Task: estimate the G0W0 with spin-orbit coupling result for the silver mercury indium sulfide AgHg₂InS₄ (space group I4̄2m).
Answer: calculated electronic band gap 0.65 eV

Q: What does an estimate of Ce³⁺'s light (r²SCAN+U ΔSCF and a learned potential's force constants, scaled to measurement) give for the sodium yttrium iodide NaYI₄ (space group P2/m)?
A: The estimated Ce³⁺ 5d–4f photoluminescence (PL) energy is 2.68 eV.